Computed values

DFT (r2SCAN) run on Sr5MgIn4 in P4/mmm, (110) surface, 5.7 Å film finished: computed bandgap = 0.00 eV
vdW-DF-cx run on orthorhombic Mo1 Re1 S3 Te1 in Pmn21, no. 31, two-dimensional (2D) nanosheet, 1 ML (remark: doubtful: the differences between the cells may be largely numerical noise or rounding) finished: near-Fermi-level density of states (DOS, window half-width ≈ 0.2 eV) = 0.670 states/eV per atom
DFT-PBEsol run on tetragonal Cd1 Mg1 O4 Zn2 in P-42m, no. 111, neutral antisite Cd on the Zn sublattice, 32-atom cell, μi = μi(pure element) finished: energy of formation = 0.96 eV
DFT (r2SCAN) run on monoclinic O1 Rb2 S2 Zn2 in C2/m, no. 12, neutral Zn-site vacancy, 28 atoms per supercell finished: total spin magnetic moment of the cell = 2 Bohr magnetons
DFT (r2SCAN) run on (110) monoclinic Ir1 La3 Pt1 surface in C2/m, no. 12, 8.2 Å thick film finished: near-Fermi-level density of states (DOS, window half-width ≈ 0.2 eV) = 0.891 states/eV per atom
hybrid DFT (HSE06) run on hexagonal Ga3 Ge2 Mg3 Pt1 in P-62m, no. 189, substitutional As on the Ge site, with 8.33% arsenic (remark: doubtful) finished: near-Fermi-level density of states (DOS, window half-width ≈ 0.4 eV) = 0.164 states/eV per atom
hybrid DFT (HSE06) run on (100) monoclinic Au1 Bi2 In8 surface in C2/m, no. 12, 8.5 Å thick film (remark: doubtful: it includes the strain energy of another functional's geometry) finished: specific surface energy = 0.34 J/m2
MS0 run on tetragonal Cr2 Sn1 Te4 in I41/amd, no. 141 (remark: doubtful: the moment doesn't fit the electron count, so bands are partly filled on this k-mesh) finished: largest atomic spin magnetic moment = 3.300 Bohr magnetons
AM05 run on (11-20) rhombohedral Ba1 In1 Pt2 surface in R-3m, no. 166, 6.9 Å thick film (remark: doubtful: it includes the strain energy of another functional's geometry) finished: specific surface energy = 0.99 J/m2
hybrid DFT (HSE06) run on (110) orthorhombic Ca1 Ga2 Ni1 surface in Cmcm, no. 63, 11.2 Å thick film finished: computed bandgap = 0.00 eV
hybrid DFT (HSE06) run on (010) monoclinic Sb5 Sc6 Te1 surface in C2/m, no. 12, 6.2 Å thick film finished: WF = 4.04 eV
SevenNet-l3i5 (machine-learned potential) run on A15 triniobium aluminide in Pm-3n, no. 223 finished: formation energy from the elements = -0.20 eV/atom; vs measured: formation enthalpy -77 kJ/mol (powder, 298 K, Knudsen effusion vapour pressure)